Task: estimate the DFT-r2SCAN result for zinc-blende gallium arsenide in F-43m, #216 ([110], [001] shear strain component = +4.5%).
Answer: mh* (harmonic average over directions) 0.121 m₀, strain energy 8.090 meV atom⁻¹ and shear stress 2.638 GPa
Experimentally, unstrained GaAs (zincblende, F-43m) has a hole mass of 0.45 m_e.

Q: What does vdW-DF-cx give for GeSn3O4 in P4mm, #99 (fixed CdSn3O4 cell)?
A: The mh* (harmonic average over directions) is 1.574 m₀.

Task: estimate the rSCAN result for Al2LuScO6 in P-3m1, #164.
Answer: mh* (harmonic average over directions) 1.108 m₀

Task: estimate the PBE+D3 result for rock-salt BaO in Fm-3m.
Answer: mh* (harmonic average over directions) 1.031 m₀, polycrystalline shear modulus in the Voigt-Reuss-Hill approximation 37.68 GPa, VRH-averaged elastic modulus E 96.07 GPa, elastic constant C11 127.4 GPa and elastic constant C12 42.92 GPa
Experimentally, it has a shear modulus of 35.4 GPa, a C11 of 125.7 GPa (single crystal, 293 K, ultrasonic) and a C12 of 48.1 GPa (single crystal, 293 K, ultrasonic).

Q: What does PBE+D3(BJ) give for AgScBr4 in P2/m, #10 (-2.4% uniaxial strain parallel to [001])?
A: The mh* (harmonic average over directions) is 1.030 m₀, the strain energy is 1.459 meV atom⁻¹ and the axial stress under uniaxial loading (tensile positive) is -0.658 GPa.

Task: estimate the DFT-PBEsol result for Ga2InP3 in I-4m2, #119 ([100], [001] shear strain component = +4.5%).
Answer: mh* (harmonic average over directions) 0.197 m₀, strain energy 7.719 meV atom⁻¹ and shear stress 2.522 GPa

Q: What does DFT-PBE give for Na5Cl4Br in I4/mmm, #139 (remark: doubtful)?
A: The mh* (harmonic average over directions) is 1.633 m₀.

Q: What does DFT-PBEsol give for ScCu2InO4 in C2/m (+0.75% uniaxial strain along [001]) (remark: doubtful)?
A: The mh* (harmonic average over directions) is 3.871 m₀.

Task: estimate the DFT-PBEsol result for Al3SbAs2 in P3m1, #156.
Answer: mh* (harmonic average over directions) 0.225 m₀, polycrystalline shear modulus in the Voigt-Reuss-Hill approximation 34.81 GPa, VRH-averaged elastic modulus E 88.44 GPa, elastic constant C11 116.4 GPa and elastic constant C12 40.15 GPa

Q: What does DFT-PBEsol give for hafnium titanate in P21/m, #11 (fixed HfZrO4 cell)?
A: The mh* (harmonic average over directions) is 1.487 m₀.

Task: estimate the TPSS result for AlScN2 in R-3m, #166.
Answer: mh* (harmonic average over directions) 0.472 m₀

Task: estimate the DFT-PBEsol result for AlGaSc4As6 in P3m1, #156.
Answer: mh* (harmonic average over directions) 0.257 m₀

Task: estimate the DFT-PBEsol result for InCdGaO4 in R3m, #160 (pressurized to 7.5 GPa) (remark: doubtful).
Answer: mh* (harmonic average over directions) 1.082 m₀

Q: What does DFT-r2SCAN give for KO4I in I41/a, #88 (remark: doubtful)?
A: The mh* (harmonic average over directions) is 6.957 m₀.

Task: estimate the DFT-PBEsol result for Mg6S5Se in P3m1, #156.
Answer: mh* (harmonic average over directions) 0.704 m₀

Q: What does DFT-PBE give for SnHfSiO6 in P2 (remark: doubtful)?
A: The mh* (harmonic average over directions) is 2.946 m₀.